Computed values

## trigonal Bi3Te2Se (space group P3m1, No. 156), +0.5% (0001) biaxial strain
PBE+D3(BJ) results
mean atomic volume: 32.2 Å³ per atom

## olivine lithium iron(II) phosphate, +1% (001) biaxial strain
PBEsol results
mean atomic volume: 10.3 Å³ per atom
experimental value: unstrained LiFePO4 (Pnma): volume = 10.39 Å³/atom (293 K, diffraction)

## trigonal cobalt palladium germanide CoPdGe (space group P3m1, No. 156)
PBE results
DOS near EF (about ±0.2 eV): 0.876 states/eV per atom
Fermi-surface average of vF: 2.820 10⁵ m/s
electron spin polarization in an energy window around EF: -32.97 %
maximum local spin moment: 1.092 μB
polarization-averaged intraband plasma energy: 4.372 eV
intraband plasma frequency ωp (E ∥ ab): 4.468 eV

## Bi2S3, sheet
PBE results
average in-plane Young's modulus of the sheet: 67.89 N/m

## monoclinic Re2Mo2S5Se3 (space group Pm, No. 6), uniaxially strained by -0.8% along [010]
PBE+D3(BJ) results
calculated band gap: 0.00 eV

## CoPdSi2 (space group P21)
PBEsol results
mean atomic volume: 12.2 Å³ per atom

## rhombohedral ordered In0.5Ga0.5Se (space group R3m, No. 160)
PBEsol+D3 results
mean atomic volume: 25.6 Å³ per atom

## tetragonal ruthenium tungsten oxide RuWO5 (space group I4mm, No. 107), pressure: 3 GPa
PBE results
mean atomic volume: 16.9 Å³ per atom

## monoclinic molybdenum sulfoselenide (space group C2/m, No. 12), -2% (100) biaxial strain
GFN1-xTB (tight binding) results
remark: doubtful: it relaxed to a cell whose proportions differ from the given one's by over 8%
mean atomic volume: 18.4 Å³ per atom

## orthorhombic Mg-Cu-Zn compound MgCuZn (space group Imma, No. 74), uniaxially strained by +1% along [100]
SevenNet-0 (machine-learned potential) results
mean atomic volume: 15.4 Å³ per atom

## monoclinic zirconium titanium nitride ZrTi6N7 (space group C2/m, No. 12), -0.8% (001) biaxial strain
GFN1-xTB (tight binding) results
mean atomic volume: 9.2 Å³ per atom

## tetragonal MgCaNF (space group I-4m2, No. 119)
r²SCAN results
mean atomic volume: 13.4 Å³ per atom